Simulation summary

With SevenNet-l3i5 (machine-learned potential), we obtain for Pt2NiAl3 (R3m) (+1% biaxial strain in the (11-20) plane) a cell volume per atom of 17.0 A^3/atom.

With DFT (PBEsol), we obtain for Ba2SrLa3Ca6 (No. 107) a cell volume per atom of 42.5 A^3/atom.

Calculations on Sc4In2CN (P-3m1) with PET-MAD-S 1.6 (machine-learned potential) yield a cell volume per atom of 17.7 A^3/atom.

With HSE06+D3, we obtain for IrSF (P3m1) (at 2 GPa) a cell volume per atom of 15.0 A^3/atom.

With HSE12s+SOC, we obtain for Sc3NiGa3Ge2 (P-62m) a cell volume per atom of 16.8 A^3/atom.

Calculations on La2Ni3Ge (No. 187) (biaxially strained by -0.5% in the (0001) plane) with HISS+SOC yield a cell volume per atom of 19.9 A^3/atom.

With HSE12, we obtain for Mg4CuZn (No. 97) a cell volume per atom of 19.1 A^3/atom.

With MEAM (force field), we obtain for VPt (No. 123) (biaxially strained by +1.5% in the (100) plane) a cell volume per atom of 14.3 A^3/atom. Experiment gives unstrained VPt (P4/mmm) a volume of 14.08 Å³/atom (diffraction).